Simulation summary

formula & space group & system & theory & remark & result & expt. \\
\hline
Au4Cu5Zn (010) & C2/m & 5.8 Å thick layer & BLYP & - & vacuum work function 4.3 eV & - \\
HfPdRhSn & F-43m & neutral Sn on the Rh site (Sn_Rh), 32-atom cell, chemical potentials of the pure elements & DFT (PBEsol) & - & formation energy E_f 2.5 eV & - \\
hexagonal LiO & P63/mmc & Fe substituting for Li (site 1 of 2), 1 in 36 & B3PW91 & - & computed widest gap in the density of states around EF 1.178 eV; computed energy gap between occupied and unoccupied states 0.954 eV; total magnetic moment per cell 1 μB; largest atomic spin magnetic moment 0.736 μB & undoped LiO (P63/mmc): optical gap = 3.0 eV (powder, 295 K, UV/Vis diffuse reflectance) \\
Ni2Ti3Zr2 & C2/m & - & DFT (r2SCAN) & - & lattice parameter along the a axis 10.26 Å; lattice parameter b 3.971 Å; c-axis length 6.679 Å; density 6.189 g/cm3; average distance from each atom to its closest neighbor 2.479 Å; lattice parameter β (conventional cell) 119.0 degrees & - \\
TlSbSe2 & P1 & neutral Sb-on-Tl antisite (site 1 of 2), 32-atom cell, from the pure elements & hybrid DFT (HSE06) & doubtful: it includes the strain energy of another functional's geometry & formation energy E_f 1.8 eV & - \\
Pb4S4Se3Sn3 & Cm & neutral Sn vacancy defect (Vac_Sn) (site 3 of 3), 42-atom cell, chemical potentials of the pure elements & PET-OMAD-S (machine-learned potential) & - & formation energy E_f 0.8 eV & - \\
AsP & - & substitutional Ge on the As site (Ge_As) in a sheet, sublattice concentration 1/24 & hybrid DFT (HSE06) & - & computed widest gap in the density of states around EF 1.581 eV; computed energy gap between occupied and unoccupied states 0.000 eV & - \\
O2Si & C2/m & substitutional Ge on the O site (Ge_O) (site 8 of 8), sublattice concentration 1/24 & DFT (r2SCAN) & - & substitutional energy 7.6 eV & - \\
ordered YAs0.25Sb0.75 & Cmmm & substitutional Sn on the As site (Sn_As), sublattice concentration 1/4 & DFT (PBEsol) & - & density of states within about 0.4 eV of the Fermi energy 0.228 states/eV per atom & - \\
zinc-blende CdSe (110) & F-43m & 6.5 Å thick layer & r²SCAN+rVV10 & - & electron affinity (EA) 4.1 eV & CdSe (P63mc): electron affinity = 4.95 eV (approximate value) \\
In8IrO8 & I4/mmm & - & DFT (r2SCAN) & - & density of states within about 0.4 eV of the Fermi energy 0.263 states/eV per atom; spin polarisation near the Fermi level -25.97 %; largest atomic spin magnetic moment 0.047 μB & - \\
Pt2GeSn & Pmmn & - & rVV10 & - & computed bandgap energy 0.0 eV & - \\
AgCrSe3Sr & P2_1/m & neutral Sr vacancy defect (Vac_Sr), 24-atom supercell & r²SCAN+rVV10 & doubtful: the moment doesn't fit the electron count, so bands are partly filled on this k-mesh & computed widest gap in the density of states around EF 0.559 eV; computed energy gap between occupied and unoccupied states 0.000 eV & - \\
CeRuSi3 & I4mm & (100) surface, 10.4 Å film & hybrid DFT (HSE06) & - & computed bandgap energy 0.0 eV & bulk CeRuSi3 (I4mm): band gap = 0 eV (a metal, no gap) \\
ordered LaZn2In0.5Ga1.5 & P-4m2 & neutral Zn self-interstitial (Zn_i), 30-atom supercell & DFT (PBEsol) & - & density of states within about 0.4 eV of the Fermi energy 0.276 states/eV per atom & - \\
Ru3Ta4W & I4/mmm & substitutional Zr on the Ta site (Zr_Ta), sublattice concentration 1/16 & hybrid DFT (HSE06) & - & substitutional energy -0.6 eV & - \\